First-principles data

TmCsS2 (R-3m, #166), under biaxial strain of +2% in the (0001) plane, other dimensions fixed by DFT (r2SCAN) → magnetic moment per atom 0.50 μB per atom
Mg2TeCl2 (P-3m1, #164) by HSE06+D3(BJ) → mean atomic volume 23.0 Å³ per atom
UCdO4 (Cmmm), +0.8% uniaxial strain along [001] by DFT (PBEsol) → strain energy Es 0.699 meV/atom, uniaxial stress (+ tensile, − compressive) 2.049 GPa
Zn2CdSeTe2 (P3m1, #156) by TASK → calculated VBM–CBM gap 1.39 eV
AlCo2Zr (P4/mmm, #123), P4/mmm ordering, 33% unlike pairs by DFT (r2SCAN) → mean atomic volume 13.7 Å³ per atom
MgZnAsO4F (C2/c, #15) by DFT (r2SCAN) (remark: doubtful) → direction-averaged hole mass mh (harmonic mean) 2.791 m_0
PbRhSrBa (R3m, #160) by DFT (r2SCAN) → mean atomic volume 40.9 Å³ per atom
Al4Ir2Fe (I4/mmm, #139), using the FeCo2Al4 cell parameters by MACE-MPA-0 (machine-learned potential) → B0 317 GPa
Zr2SrBaO6 (Pmm2, #25) by SevenNet-l3i5+D3(BJ) (machine-learned potential) (remark: without LO-TO splitting) → highest optical phonon frequency at Γ 744 1/cm
ReKBr6 (R-3, #148), -3% biaxial strain parallel to (0001) by DFT (PBEsol) → calculated VBM–CBM gap 0.00 eV
TlMg2SbN4 (Pmn2_1, #31) by DFT (PBEsol) → mean atomic volume 14.4 Å³ per atom
InIr2Ta (P4/mmm, #123) by PET-OMat-S (machine-learned potential) → B0 196 GPa
TaVCSe2 (P3m1, #156) by HSE06+D3(BJ) → mean atomic volume 14.9 Å³ per atom
MnGeCl4 (C2/m, #12) by r2SCAN+rVV10 → magnetic moment per atom 0.83 μB per atom
Ni2FeB (Pnma, #62), +1% biaxial strain parallel to (001) by SevenNet-0 (machine-learned potential) → strain energy Es 1.338 meV/atom, direction-averaged in-plane stress σip (positive for tension) 2.202 GPa
C4H6O2S2 (P-1, #2), under 6 GPa by r2SCAN+rVV10 → calculated VBM–CBM gap 2.52 eV
MoTiSe2Te2 (P3m1, #156) by vdW-DF-cx (remark: doubtful: the average over energy may be far from the value at the Fermi level itself, and can even change the other way) → density of states N(E) averaged over approximately EF ± 0.2 eV 0.327 states/eV per atom
AlScCs2C4O12 (P-1, #2) by evGW0@r2SCAN → calculated Eg (direct) 7.512 eV
C28H20N2O4 (C2/c, #15) by r2SCAN+D3(BJ) → shortest center-to-vertex distance in the N coordination polyhedron 1.382 Å, longest center-to-vertex distance in the N coordination polyhedron 1.448 Å
Ag6Ti2HfMg3 (Cmmm, #65) by DFT (r2SCAN) → density of states N(E) averaged over approximately EF ± 0.4 eV 0.576 states/eV per atom, spin polarisation of the electronic states near the Fermi level 16.24 %, maximum site-projected spin moment 1.150 μB
Cu2La3O7 (I4/mmm, #139) by hybrid DFT (HSE06) → density of states N(E) averaged over approximately EF ± 0.4 eV 0.163 states/eV per atom
U2RhC2 (I4/mmm) by DFT (r2SCAN) (remark: doubtful) → formation energy per atom -0.47 eV per atom
Sc3Y5As2P6 (R-3m, #166) by DFT (LDA) → calculated VBM–CBM gap 0.00 eV
Cu4Ag3Rh (Pmm2, #25) by DFT (PBEsol) → formation energy per atom 0.13 eV per atom
CrCu2GeSe4 (I-42m, #121) by DFT (PBEsol) → lattice constant a 5.649 Å, unit-cell parameter c 10.85 Å, theoretical density 5.443 g/cc, average nearest-neighbor distance 2.399 Å, shortest center-to-vertex distance in the Se coordination polyhedron 2.382 Å, longest center-to-vertex distance in the Se coordination polyhedron 2.458 Å
Sn2LaKO6 (I-42m, #121), -2% biaxial strain parallel to (001) by r2SCAN+rVV10 → calculated Eg (direct) 2.705 eV
W4Nb2TaNi (C2/m, #12), -3% biaxial strain parallel to (001) by DFT (r2SCAN) → longest center-to-vertex distance in the Ta coordination polyhedron 2.815 Å, lattice strain perpendicular to the (001) planes 3.083 %
Ne (Im-3m, #229), +1% biaxial strain parallel to (001) by HSE06+D3 (remark: doubtful: two programs disagree under rVV10) → direction-averaged hole mass mh (harmonic mean) 6.009 m_0
blue gold (In2Au), uniaxially strained by +0.75% along [111] by WC → calculated VBM–CBM gap 0.00 eV [expt.: unstrained In2Au (Fm-3m): band gap = 0 eV (a metal, no gap)]
SnCu8Ge (P422, #89), +1% [110] uniaxial strain, lateral dimensions fixed by PET-OMat-S (machine-learned potential) → strain energy Es 0.673 meV/atom, uniaxial stress (+ tensile, − compressive) 1.489 GPa
Sn6CuAu3Ni2 (P-31m, #162), P-31m ordering, 67% unlike pairs by DFT (PBEsol) → calculated VBM–CBM gap 0.00 eV
Pb4HgTe5 (I4/mmm), +1% biaxial strain in the (001) plane by DFT (r2SCAN) → mean atomic volume 34.3 Å³ per atom